First-principles data

Formula & Space group & Method & Volume [Å3/atom] & measured \\
\hline
dysprosium orthovanadate (DyVO$_4$) & I4$_1$/amd, tetragonal & revPBE & 13.9 & volume = 13.42 Å³/atom (diffraction) \\
orthorhombic silicon(IV) selenide & - & MS2 & 32.1 & volume = 28.28 Å³/atom (diffraction) \\
TlInP$_2$Se$_6$ & P$\bar{1}$, triclinic & rev-vdW-DF2 & 26.6 & volume = 26.06 Å³/atom (175 K, diffraction) \\
kyawthuite (bismuth antimonate) & C2/c, monoclinic & vdW-DF2 & 14.5 & volume = 12.86 Å³/atom (293 K, diffraction) \\
A15 triniobium germanide & - & PBE & 17.2 & volume = 17.25 Å³/atom (diffraction) \\
BaNd2CuO5 & P4/mbm & revPBE & 15.3 & volume = 14.52 Å³/atom (diffraction) \\
chromium(III) oxide chloride (CrOCl) & Pmmn, orthorhombic & r²SCAN+D4 & 15.8 & - \\
CaCuP$_2$O$_7$ & P2$_1$/c, monoclinic & RPBE & 13.0 & volume = 11.77 Å³/atom (diffraction) \\
Ag2VI3O11 & Pbca & PBE & 15.4 & - \\
alpha-yttrium & - & r²SCAN, at 300 K with vibrations & 34.0 & volume = 33.18 Å³/atom (diffraction) \\
filled skutterudite LaOs$_4$Sb$_{12}$ & - & LDA & 23.3 & - \\
MoPt2-type VPt$_2$ & - & vdW-DF3-opt2 & 14.4 & volume = 14.39 Å³/atom (diffraction) \\